Tl2SiSe3 [P-1], temperature: 300; Boltzmann equation in PBEsol; average fractional linewidth Γ/ω at T = 300 K from the phonon BTE with PBEsol force constants: 13.88 %
CePd2Al3 [P6/mmm]; r2SCAN; cell volume per atom: 18.1 A^3/atom [experiment: volume = 18.08 Å³/atom (diffraction)]
FeTlF6 [R-3]; harmonic phonons (r2SCAN, with PBEsol+U's Born charges); DFT-r2SCAN zero point energy: 47.3 meV per atom; max. phonon freq. (r2SCAN): 590 cm-1; lowest wavenumber of the cell-doubling phonons calculated with r2SCAN (negative if imaginary): 38 cm-1; ratio of upper to lower edge energy of the lowest-energy phonon gap with the r2SCAN meta-GGA (taken as 1 if gapless): 1.11; square root of the one-axis MSD of thallium atoms at 0 K calculated with the r²SCAN functional: 0.0353 angstrom; mean vibration frequency of thallium atoms with the r²SCAN meta-GGA: 113 cm-1
Ce5Hf2O12 [C2/m]; HSE06; calculated band gap: 0.25 eV
TlMn2Cl6 [P-31m]; r2SCAN+U+rVV10; cell volume per atom: 24.8 A^3/atom
Sr5P8 [C2/m]; HSE06; calculated band gap: 1.83 eV
chalcopyrite magnesium silicon phosphide; r2SCAN+rVV10; cell volume per atom: 20.7 A^3/atom [experiment: volume = 20.65 Å³/atom (diffraction)]
Cd2MgO3 [Cmc2_1]; r2SCAN; cell volume per atom: 14.5 A^3/atom
Sc4TaN5 [P63/mmc]; r2SCAN, intrinsic part, bands filled at 300 K; r2SCAN SHC: -4 ħ/e S/cm; r²SCAN intrinsic SHC for a spin current polarized along its flow direction: 9 ħ/e S/cm
ReHfSi [P-62m], (10-10) surface; r2SCAN; surface energy per unit area: 2.99 J m-2
MnNiP [Pnma]; r2SCAN; principal plasma energy ratio ħω_p,mid/ħω_p,max: 0.79; solar absorptance αs (flat surface): 48 %; visible light transmittance of a film 10 nm thick: 26 %; negative of the ratio of the real to the imaginary part of the permittivity at 633 nm: 0.00; optical reflectance for 633 nm light: 48 %; 633 nm reflectivity contrast between light polarizations: 5 points
Ga2Ni2Y [P4/nmm]; r2SCAN+rVV10; cell volume per atom: 15.8 A^3/atom
Nd4SbTe3 [Cmmm]; r2SCAN+rVV10; bulk elastic modulus: 63 GPa
ZrSc4N4 [I4/m], wavelength: 555, thickness: 200; PBEsol; b* value: 2; chroma in the L*a*b* color space: 20; solar absorptance αs (flat surface): 54 %; visible light transmittance of a film 200 nm thick: 0.00 %; hyperbolic bandwidth: 0.00 eV; 555 nm reflectivity contrast between light polarizations: 10 points
Cu2SiS3 [P2_1/c]; PBEsol, quasi-harmonic to first order; αL (directional mean, 300 K, PBEsol): 9.9 ppm/°C; mean linear CTE (300–1000 K, PBEsol): 10.9 ppm/°C; average Grüneisen parameter at 300 K (PBEsol): 0.93; isochoric thermal pressure coefficient at 300 K calculated with the PBEsol functional: 1.88 MPa/K; coefficient of linear thermal expansion parallel to the a axis at 300 K calculated with PBEsol: 11.1 ppm/°C; PBEsol linear thermal expansion coefficient along the b axis at 300 K: 2.8 ppm/°C
potassium orthostannate [P-1]; r2SCAN; magnetic moment per atom: 0.00 Bohr magnetons per atom
Ge3As2P [C2/m]; r2SCAN+rVV10; max. principal κL (300 K, BTE, r2SCAN): 33.63 W/(m K)
ZnHfN2 [P3m1], temperature: 300; Boltzmann equation in PET-MAD, on a structure that the potential relaxed and DFT didn't; κC/(κP + κC) at 300 K (phonon BTE, ML potential): 1.76 %; four-phonon scattering fraction for heat-carrying phonons at 300 K (BTE, MLIP): 7.5 %; mean free path above which phonons carry half of the heat at 300 K (Boltzmann transport, machine-learned potential): 64.3 nm; κ_lat (a axis, 300 K, MLIP-BTE): 11.95 W/(m K); lattice contribution to the thermal conductivity along b at 300 K (Boltzmann transport, ML interatomic potential): 11.95 W/(m K); κL,c(300 K) from MLIP + phonon BTE: 9.23 W/(m K)
Zr4MgC3 [R-3m], (0001) surface; r2SCAN; surface energy per unit area: 1.31 J m-2
chalcopyrite zinc tin arsenide, (110) surface; r2SCAN+rVV10; ionization energy: 5.08 eV
A15 OsMo3 [Pm-3n]; r2SCAN; bulk elastic modulus: 306 GPa
Ga5As3Se3 [Pmm2]; r2SCAN+rVV10; lattice thermal conductivity κa at 300 K from r2SCAN BTE calculations: 14.80 W/(m K); component of the lattice thermal conductivity tensor along b at 300 K (DFT-r2SCAN, BTE): 6.37 W/(m K); phonon thermal conductivity along the c axis at 300 K from r2SCAN Boltzmann transport calculations: 8.81 W/(m K); MFP below which phonons contribute 50% of κ_lat at 300 K (r²SCAN, BTE): 92.9 nm; isotopically pure average lattice thermal conductivity at 300 K (r2SCAN, BTE): 10.32 W/(m K); four-phonon (4ph) share of scattering among the phonons responsible for heat transport at 300 K from the Peierls–Boltzmann equation in r2SCAN: 13.5 %
V2In2O7 [C2/m]; r2SCAN; calculated Kane energy EP of the lowest direct interband transition: 0.46 eV
BaPdAs [P213]; r2SCAN; bulk elastic modulus: 65 GPa
ZrRaO3 [Pm-3m]; r2SCAN; calculated density: 7.93 g/cm^3; energy relative to the most stable decomposition products: -53 meV per atom; E_coh: 6.65 eV atom⁻¹
In2Ga3As3S3 [P31m], temperature: 300; Boltzmann equation in r2SCAN; average lattice thermal conductivity at 300 K from the Boltzmann transport equation with r2SCAN: 9.42 W/(m K); smallest principal value of the lattice thermal conductivity tensor at 300 K from the Boltzmann transport equation with r²SCAN: 9.28 W/(m K); ratio of maximum to minimum directional lattice thermal conductivity at 300 K from the Boltzmann transport equation with the r2SCAN functional: 1.04; mean relative spectral width of the phonon modes at 300 K from Boltzmann transport theory at the r²SCAN level: 1.04 %; r2SCAN BTE coherent share of κ_lat at 300 K: 1.01 %
SmAgIn2 [I4/mmm]; r2SCAN; modulus of rigidity: 36 GPa; elastic modulus (E): 91 GPa
germanium telluride [Pnma]; strained cells' levels (r2SCAN, without spin-orbit coupling); CBM deformation potential E_def: 3.1 eV
HfMgN2 [I4_1/amd]; a thermal average over PBEsol's bands (fitted to HSE06's); electron effective mass for conductivity calculations: 0.28 mₑ
Ag2GeTe3 [Cmc2_1], (010) surface; r2SCAN+rVV10; surface energy per unit area: 0.29 J m-2
perovskite lanthanum tungsten nitride; r2SCAN+D4; cell volume per atom: 12.8 A^3/atom
Bi2CdBa [I4/mmm], (100) surface; r2SCAN+rVV10; surface energy per unit area: 0.65 J m-2